Simulation summary

[LDA] ordered PbS0.75Se0.25 [Cmmm], aluminum replacing lead (next to 5 S and 1 Se), under +1.5% of biaxial strain in the (001) plane ({110} on the underlying cubic axes), 6.25% Al: calculated largest energy gap near the Fermi level = 0.263 eV, calculated electronic gap between occupied and empty levels = 0.000 eV
[r²SCAN] MgCd3S2Te2 [R3m], (11-20) surface, 8.7 Å film: E_vac − E_CBM = 3.85 eV
[PET-OMat-S (machine-learned potential)] Ba2InBi [Amm2]: formation energy from the elements = -0.67 eV per atom
[PW91] WGeSi [Cmcm], (001) face, 11.5 Å film: DOS within ~0.2 eV of EF = 0.586 states/eV per atom
[PBE] HfPdSi [Pnma], tantalum replacing hafnium, 12.5% Ta: unit-cell parameter a = 6.571 Å, length of lattice vector b = 3.878 Å, lattice constant c = 7.586 Å, avg. dopant–NN distance (15 neighbors) = 3.027 Å, volumetric strain based on volume per atom = -0.918 %
[PBE+D3(BJ)] ScSbSeTe2 [R3m], phosphorus replacing tellurium (next to 3 Sc), 1 in 14 (remark: doubtful): DOS within ~0.4 eV of EF = 0.116 states/eV per atom
[PBE] PdSe2 [Pa-3], (001) face, 6.3 Å film: DOS within ~0.2 eV of EF = 0.247 states/eV per atom
[PBE] Al2Ga3P5 [I-4m2], (100) surface, 7.8 Å film: E_vac − E_CBM = 4.20 eV
[PBE] IrWO5 [Amm2]: DOS within ~0.2 eV of EF = 0.244 states/eV per atom
[PBEsol] Na5ReO6 [C2/m]: calculated largest energy gap near the Fermi level = 2.393 eV, calculated electronic gap between occupied and empty levels = 2.393 eV
[vdW-DF-C09] Sn3GeS4Se4 [P3m1], free-standing 2D crystal, 1 layer (remark: doubtful): E_vac − E_VBM = 6.33 eV
[PBE+D3] Ga3PAs2 [Imm2], (100) surface, 6.0 Å film (remark: doubtful: it includes the strain energy of another functional's geometry): surface formation energy = 0.85 J m-2
[PET-MAD-S 1.6 (machine-learned potential)] PtAs [P63/mmc], (11-20) face, 5.8 Å film: surface formation energy = 0.80 J m-2
[r²SCAN] orthorhombic GeS [Pnma], sheet, 4 layers: E_vac − E_VBM = 5.07 eV; vs experiment: GeS (orthorhombic (GeS-type, Pnma)): ionisation energy 5.7 eV (photoemission)
[PBE] hexagonal diamond Si, (10-10) face, 10.0 Å film, hydrogen-capped: E_vac − E_CBM = 3.76 eV
[PBEsol] NaCl-type CsF: ε∞ (isotropic average) = 2.423, directionally averaged long-wavelength refractive index = 1.557, birefringence Δn (ne − no) = 0.000; vs experiment: electronic permittivity 2.16, refractive index 1.48 (emission peak 390 nm)
[PBE] ordered Hf0.5Ti0.5O2 [C2], (100) face, 9.7 Å film: E_vac − E_VBM = 7.63 eV
[r²SCAN] SnPtSe4 [P-3m1], antimony replacing tin, 1 in 4 (remark: doubtful: it includes the strain energy of another functional's geometry): substitutional energy = 0.86 eV
[r²SCAN] Ga3AlN3P [Cm]: calculated bandgap energy = 0.42 eV
[PBEsol] CoNi2 [C2/m], (100) face, 6.0 Å film: DOS within ~0.2 eV of EF = 1.474 states/eV per atom, spin polarization near EF = -79.74 %, largest atomic spin magnetic moment = 1.742 μ_B
[SevenNet-0 (machine-learned potential)] hcp Y [P63/mmc], (0001) surface, 8.4 Å film: surface formation energy = 0.52 J m-2
[PBEsol] MnZnTe2 [R3m], neutral tellurium-on-manganese antisite defect, 28-atom cell (remark: not the ground state): mean radial displacement of the defect's first coordination shell (positive outward) = 0.277 Å, maximum displacement of a host atom from its unrelaxed position = 1.256 Å
[LDA] HfZrSn2S8 [Pm]: hole effective mass (harmonic mean over directions) = 0.695 m₀
[PET-OMAD-S (machine-learned potential)] Cd3SSeTe [Imm2] (remark: without LO-TO splitting): highest phonon wavenumber at q = 0 (without LO–TO splitting) = 247 cm-1